- orthorhombic Au1 Cs1 K1 P1 (Ama2), with the lattice vectors of RbKAuP: DFT-PBEsol (remark: doubtful) orientationally averaged electronic relative permittivity εr,∞ 7.633, n_avg (long-wavelength limit, mean over directions) 2.763
- Hg2Zn4S3Te3 (P3m1): SG4 mean atomic volume 25.4 Å³ per atom
- monoclinic Ge2 Sn1 Te6 (C2/c): DFT-PBEsol formation energy per atom 0.04 eV/atom
- tetragonal Cu1 Pt1 W1 (I4mm): DFT (r2SCAN) mass per unit volume 17.36 g/cm3, ⟨dNN⟩ 2.668 Å, cell length a 2.744 Å, c-axis lattice parameter 11.24 Å, average distance from the Cu site to its 12 nearest neighbors 2.695 Å
- cubic Co2 Li1 Sn1 (Fm3̄m), with the lattice vectors of Co₂FeSn: PBEsol+DMFT largest local d moment surviving at long times in the paramagnet 0.294 μB, largest instantaneous d-shell magnetic moment 1.421 μB, mass enhancement factor 1.724
- Mg3CdTe4 (P-43m): hybrid DFT (HSE06) calculated electronic band gap 2.72 eV [measured: Mg3CdTe4 (alloy, F-43m): band gap = 2.8 eV (film)]
- cubic As1 Ni1 Sc1 (F4̄3m), -1.5% isotropic strain within the (001) plane: DFT (LDA) mean atomic volume 15.1 Å³ per atom
- trigonal Al2 Ge2 La1 (P3̄m1): SevenNet-0 (machine-learned potential) mean atomic volume 22.9 Å³ per atom [measured: volume = 22.43 Å³/atom (diffraction)]
- tetragonal Ag1 Ga4 In1 Se4 Te4 (P4̄2m): hybrid DFT (HSE06) mass per unit volume 5.407 g/cm3, ⟨dNN⟩ 2.544 Å, cell length a 5.750 Å, c-axis lattice parameter 12.34 Å, average distance between Te and its 3 nearest neighbours 2.705 Å
- rhombohedral Al5 As2 Bi1 P2 (R3m): rVV10 D(E) averaged from about 0.2 eV below to about 0.2 eV above EF 0.085 states/eV per atom
- MgPbS2 (C2/m): DFT-PBEsol bulk modulus B 65 GPa
- monoclinic ordered ZnS₀.₅Se₀.₂₅Te₀.₂₅ (Cm): DFT-PBEsol bulk modulus B 65 GPa
- SrPbP (P4/nmm), at 4.5 GPa: hybrid DFT (HSE06) D(E) averaged from about 0.2 eV below to about 0.2 eV above EF 0.215 states/eV per atom
- tetragonal ordered In₀.₂₅Ga₀.₂₅Al₀.₅P (I4̄): hybrid DFT (HSE06) excess enthalpy over a mechanical mixture of I4̄2d InAlP₂ and I4̄2d GaAlP₂ 7.474 meV/atom
- tetragonal Cu1 Rh2 Zr1 (P4/mmm): rev-vdW-DF2 mean atomic volume 15.0 Å³ per atom
- hexagonal C2 Cu1 S1 Sc4 (P6̄m2): vdW-DF-cx (remark: doubtful: it includes the strain energy of another functional's geometry) formation energy per atom -0.92 eV/atom
- rhombohedral N2 Nb1 Y1 (R3̄m): SG4 formation energy per atom -1.51 eV/atom
- cubic Al1 Cu1 Rh2 (Fm3̄m): PBEsol+SOC D(E) averaged from about 0.2 eV below to about 0.2 eV above EF 0.988 states/eV per atom
- Nb2NiSi2 (Immm): DFT-PBEsol D(E) averaged from about 0.2 eV below to about 0.2 eV above EF 0.295 states/eV per atom, Voigt–Reuss–Hill shear modulus 134.1 GPa, Young's modulus E in the Hill approximation 333.1 GPa, Poisson's ratio from the Hill-averaged bulk and shear moduli 0.242, polycrystalline P-wave velocity 7.428 km s⁻¹, vt (polycrystal) 4.331 km s⁻¹
- trigonal ordered In₀.₂₅Ga₀.₇₅P₀.₇₅As₀.₂₅ (P3m1): SCAN+rVV10 formation energy per atom -0.36 eV/atom
- Ga1 N1, +2% isotropic strain within the (101̄0) plane: Tersoff (force field) mean atomic volume 11.7 Å³ per atom [measured: unstrained Ga1 N1 (P63mc): volume = 11.52 Å³/atom (diffraction)]
- monoclinic Bi1 In1 S3 (P2₁/m): DFT-PBEsol bulk modulus B 27 GPa
- CaMgO2 (Pmmn): r2SCAN+D3(BJ)-ATM static relative permittivity 23.2
- Cs4TeSe (P4/mmm): DFT (r2SCAN) (remark: without LO-TO splitting) ω_max(Γ) 92 1/cm